Calculated properties

With EAM (force field), we obtain for B2 CuTi (space group Pm-3m, No. 221) (started as P4/mmm) a V/N of 14.7 Å^3/atom. Measurements on CuTi (P4/mmm) find a volume of 14.08 Å³/atom (diffraction).

Calculations on AlGaN2 (space group P3m1) with PBEsol yield a minimum optical phonon frequency ω_min at the Γ point (imaginary modes negative) of 181.2 1/cm, a relative permittivity ε_r (electronic contribution, averaged over directions) of 5.128, an orientationally averaged refractive index in the long-wavelength limit of 2.264 and an optical birefringence (extraordinary minus ordinary) of 0.037. In the lab, Al0.5Ga0.5N (alloy, P63mc) shows an electronic permittivity of 4.4 (film, in the basal plane, infrared ellipsometry).

With optB88-vdW, we obtain for ordered ZnSe0.8Te0.2 (space group Imm2, No. 44) a compression modulus of 54 GPa.

Calculations on gallium aluminum antimonide (GaAl2Sb3) (space group Cm, No. 8) with PET-MAD-S 1.6 (machine-learned potential) yield a formation enthalpy of -0.25 eV atom⁻¹.

With rSCAN, we obtain for MoTaS2Se2 (space group P-6m2) (remark: doubtful: it includes the strain energy of another functional's geometry) a formation enthalpy of -0.89 eV atom⁻¹.

With r2SCAN, we obtain for In2AlN3 (space group P63mc) a calculated lowest direct bandgap of 0.846 eV.

Calculations on C15 Al2Ca (space group Fd-3m, No. 227) with PBE yield a density of electronic states g(E) within roughly 0.2 eV on either side of the Fermi level of 0.452 states/eV per atom.

Calculations on SnGaAlCd3O8 (space group Cm, No. 8) (-2% biaxial strain in the (010) plane) with PBE yield a maximum first-shell bond length around aluminum of 1.966 Å and a relative change in the (010) interplanar spacing of 2.409 %.

Calculations on VMoS2Se2 (space group P3m1, No. 156) (+3% biaxial strain in the (0001) plane) with LDA (remark: doubtful: the average over energy may be far from the value at the Fermi level itself, and can even change the other way) yield a density of electronic states g(E) within roughly 0.2 eV on either side of the Fermi level of 0.374 states/eV per atom and a spin polarization P close to the Fermi level of -44.11 %.

With HSE06, we obtain for a 2D sheet of molybdenum sulfide (MoS2) an E_vac − E_CBM of 3.97 eV.

With PBEsol, we obtain for ordered Ga0.5Al0.5Sb (space group Ima2, No. 46) a hole effective mass (harmonic mean over directions) of 0.079 m0 and an energy relative to the ordered P-4m2 structure of -0.404 meV atom⁻¹.

Calculations on copper iron tin sulfide (Cu2FeSnS4) (space group Fmm2, No. 42) with PBEsol yield a largest single-site spin moment (m_max) of 2.829 μB.

Calculations on lanthanum yttrium lutetium oxide (LaYLu2O6) (space group Pm, No. 6) with CHGNet 0.3.0 (machine-learned potential) yield a V/N of 14.0 Å^3/atom.

With PBE, we obtain for CsCuBr3 (space group C2221) (remark: doubtful: it includes the strain energy of another functional's geometry) a formation enthalpy of -1.01 eV atom⁻¹.

With PBE+D3, we obtain for hexagonal close-packed Mg a density of electronic states g(E) within roughly 0.2 eV on either side of the Fermi level of 0.421 states/eV per atom.

With r2SCAN, we obtain for YAlO3 (space group R-3c) (remark: without LO-TO splitting) a highest Γ-point phonon frequency of 783 1/cm.

With PBE+U, we obtain for barium bismuth nickel oxide (BaBiNiO4) (space group Pnma, No. 62) a formation enthalpy of -1.78 eV atom⁻¹.

With PBEsol, we obtain for a 2D sheet of vanadium sulfide (VS2) a spin polarization P close to the Fermi level of 0.39 % and a largest single-site spin moment (m_max) of 0.303 μB.

With PBE, we obtain for strontium cobalt oxide (SrCo3O4) (space group Pm-3m, No. 221) (remark: without LO-TO splitting) a highest Γ-point phonon frequency of 600 1/cm.

Calculations on rhombohedral Sb (at 6 GPa) with PBE yield a relative change in volume ΔV/V_0 of -11.58 %.

Calculations on tantalum arsenide (TaAs) (space group I41md, No. 109) (-0.5% biaxial strain in the (001) plane) with PBEsol yield a V/N of 17.0 Å^3/atom.

Calculations on barium titanium manganese oxide (Ba2TiMnO6) (space group Fm-3m, No. 225) with SevenNet-0 (machine-learned potential) (remark: not the ground state) yield a compression modulus of 119 GPa.

With PBE, we obtain for AuAg2In (space group P3m1) (+1.2% biaxial strain in the (11-20) plane) (remark: doubtful) a DOS at the Fermi level of 0.270 states/eV per atom, a Fermi velocity averaged over the Fermi surface of 9.713 10⁵ m/s and a strain energy of 0.399 meV atom⁻¹.

Calculations on sodium scandium tungsten oxide (NaScW2O8) (space group I-4, No. 82) with PET-MAD-S 1.6 (machine-learned potential) yield a minimum optical phonon frequency ω_min at the Γ point (imaginary modes negative) of 87.70 1/cm.